Computed values

| Crystal | Symmetry | System | Theory | Remark | Result | measured |
|---|---|---|---|---|---|---|
| Al4Co3Ru | Im-3m | - | PET-MAD-S 1.6 (machine-learned potential) | - | mean atomic volume 11.9 Å^3/atom | - |
| Ga3P2As | Imm2, No. 44 | (010)-oriented surface, 17.8-Å-thick slab | RPBE | - | valence band maximum below the vacuum level 5.10 eV | - |
| rocksalt zirconium(IV) carbide | Fm-3m, No. 225 | neutral oxygen interstitial, C-rich limit, 32-atom supercell | GGA-PBEsol | - | E_form 0.56 eV | - |
| dipotassium triselenide | Cmc2_1, No. 36 | (110)-oriented surface, 6.0-Å-thick slab | DFT-LDA | - | E_surf 0.29 J/m² | - |
| yttrium monoantimonide | - | slab cut parallel to the (001) plane, approx. thickness 12 Å, Lu instead of the outermost Y | GGA-PBE | - | work function Φ 4.21 eV | - |
| Ti2Si3C5 | R3m, No. 160 | - | GGA-PBE | doubtful: it includes the strain energy of another functional's geometry | E_f -0.14 eV/atom | - |
| YAuSn | P6_3mc, No. 186 | neutral tin vacancy, supercell of 36 atoms | r²SCAN | - | average outward relaxation of the first-neighbor shell around the defect -0.148 Å; largest atomic shift in the host crystal 0.417 Å | - |
| calcium dichloride | Fm-3m, No. 225 | (111)-oriented surface, 11.5-Å-thick slab | GGA-PBEsol | - | calculated direct gap E_g,dir 5.018 eV | bulk CaCl2 (Pnnm): band gap 10.5 eV (single crystal, XPS and quantum yield) |
| ordered NaTa0.5Nb0.5O3 | R3, No. 146 | - | GGA-PBEsol | - | E_f -2.64 eV/atom | - |
| HfVO4 | Pc, No. 7 | (010)-oriented surface, 14.8-Å-thick slab | GGA-PBE | - | E_surf 1.18 J/m² | - |
| Bi3SbSe2Te4 | Cm, No. 8 | (010)-oriented surface, 8.6-Å-thick slab | DFT-LDA | doubtful: it includes the strain energy of another functional's geometry | E_surf 0.61 J/m² | - |
| ditantalum pentoxide | Cmmm, No. 65 | (010)-oriented surface, 13.1-Å-thick slab | RPBE | - | calculated direct gap E_g,dir 1.933 eV | bulk Ta2O5 (Amm2): band gap 4.0 eV (powder, diffuse reflectance) |
| TiNbO4 | I-4m2 | (100) surface, 5.9 Å film | GGA-PBEsol | - | magnetization M 0.00 μB per atom | - |
| ordered In0.5Ga0.5Se0.5Te0.5 | R3m, No. 160 | - | PET-OMAD-S+D3(BJ) (machine-learned potential) | - | elastic constant C44 16.20 GPa | - |
| CuCrSnS4 | Imma | Ga substituting for Sn, 1 in 4 | GGA-PBEsol | - | calculated widest band gap in the vicinity of the Fermi level 0.454 eV; calculated gap between the highest occupied and lowest unoccupied levels 0.000 eV | undoped CuCrSnS4 (cubic, Fd-3m): band gap 0.9 eV |
| ThGa | Pnma, No. 62 | neutral nitrogen interstitial, Ga-rich limit, 32-atom supercell | GGA-PBEsol | - | E_form -2.29 eV | - |